When HfZrO<sub>4</sub> [C2/m] ((010) in-plane biaxial strain of -1%) is calculated with DFT (PBE), the average electron effective mass is 0.85 m₀. When Sr<sub>2</sub>PbSnO<sub>6</sub> [P4/mmm] is calculated with revPBE (remark: doubtful: it includes the strain energy of another functional's geometry), the heat of formation is -1.66 eV atom⁻¹. We ran DFT (PBE) on ZrTa<sub>2</sub>NbN<sub>4</sub> [Cmmm] (under an applied pressure of 4.5 GPa) and found that its DOS within ~0.2 eV of E<sub>F</sub> is 0.382 states/eV per atom. When Ba2YTaO6 [P4/mmm] (+2% uniaxial strain along [110], other dimensions held) is calculated with HSE06@PBE, the calculated band gap is 4.33 eV. Measurements on unstrained Ba2YTaO6 (Fm-3m) find a band gap of 4.6 eV (powder, diffuse reflectance). We ran PET-MAD-S 1.6 (machine-learned potential) on RbLiTa<sub>2</sub>O<sub>6</sub> [Amm2] ((001) in-plane biaxial strain of -2%) and found that its energy difference ΔE with respect to the unstrained lattice is 11.39 meV atom⁻¹ and its average in-plane stress (tensile positive) is -7.298 GPa. We ran PBE+U on K<sub>2</sub>Mn<sub>2</sub>Sb<sub>2</sub>O<sub>7</sub> [P-3m1] and found that its V/N is 20.1 Å³/atom. When B2 RuGa [Pm-3m] is calculated with SCAN, the heat of formation is -0.35 eV atom⁻¹. As measured, RuGa (Pm-3m) has a formation enthalpy of -70.8 kJ/mol (give or take 0.024, by direct synthesis calorimetry). When Cr<sub>5</sub>PtNi<sub>4</sub> [P4/mmm] is calculated with DFT (PBEsol), the net spin moment is 0.18 μB per atom. When a free-standing 2D crystal of BiSbSeTe<sub>2</sub> is calculated with DFT (PBEsol), the calculated band gap is 0.89 eV. We ran AM05 on YPd<sub>2</sub>B<sub>2</sub>C [I4/mmm] and found that its V/N is 12.4 Å³/atom. When CdZn<sub>3</sub>S<sub>2</sub>Se<sub>2</sub> [Cmm2] (+2.4% (100) biaxial strain, out-of-plane dimension fixed) is calculated with SevenNet-0+D3(BJ) (machine-learned potential), the energy difference ΔE with respect to the unstrained lattice is 11.53 meV atom⁻¹ and the average in-plane stress (tensile positive) is 3.235 GPa. We ran PET-MAD-S 1.6 (machine-learned potential) on SiC<sub>7</sub> [P-43m] ((001) in-plane biaxial strain of +2%) and found that its V/N is 7.1 Å³/atom. When Ga3Al2N2As3 [R3m] (-2.25% uniaxial strain along [0001], other dimensions held) is calculated with MACE-MPA-0 (machine-learned potential), the energy difference ΔE with respect to the unstrained lattice is 5.630 meV atom⁻¹ and the applied uniaxial stress (σ > 0 for tension) is -4.436 GPa. When NbMoCSi [R3m] is calculated with PET-MAD-S 1.6 (machine-learned potential), the heat of formation is -0.31 eV atom⁻¹. We ran DFT (PBEsol) on MnS [P6<sub>3</sub>/mmc] (remark: not the ground state) and found that its V/N is 12.5 Å³/atom. As measured, MnS (F-43m) has a volume of 21.95 Å³/atom (diffraction). When HfSiC<sub>2</sub> [P3m1] (uniaxial strain ∥ [0001]: -2%) is calculated with DFT (PBEsol), the average electron effective mass is 0.31 m₀.